First-principles data

With PBE+U, we obtain for MnCo3O6 in #65 a maximum site-projected spin moment of 3.970 μB.
Calculations on MnP-type CrP in Pnma (+0.75% biaxial strain in the (001) plane) with DFT (LDA) yield a mean atomic volume of 11.6 Å³/atom. As measured, unstrained CrP (Pnma) has a volume of 12.47 Å³/atom (diffraction).
Calculations on B1 ZrC with MS2 yield a density of states within about 0.2 eV of the Fermi energy of 0.140 states/eV per atom.
With DFT (LDA), we obtain for spinel CdCr2S4 in #227 a magnetization M of 0.86 Bohr magnetons per atom. Experimentally, CdCr2S4 (Fd-3m) has a net moment of 0.857 μB/atom (at 2 K, by SQUID magnetometry, on a single crystal).
With GFN1-xTB (tight binding), we obtain for GaAl2P2As in #44 (shear strain of +1.5% between the [001] and [100] directions) (remark: without LO-TO splitting) a highest-frequency Γ mode without LO–TO splitting of 397 1/cm.
Calculations on InSb in #123 with vdW-DF-C09 yield a mean atomic volume of 28.9 Å³/atom. When InSb (F-43m) is measured, the volume is 33.98 Å³/atom (diffraction).
Calculations on TaNbO5 in #25 (+1% uniaxial strain parallel to [001]) with DFT-PBE yield an electron effective mass of 0.63 m_e.
With DFT-r2SCAN, we obtain for Ba2ScTaO6 in #38 (-0.5% uniaxial strain parallel to [010]) a calculated minimum direct band gap of 2.047 eV. In the lab, unstrained Ba2ScTaO6 (Fm-3m) shows a band gap of 4.66 eV (powder, diffuse reflectance).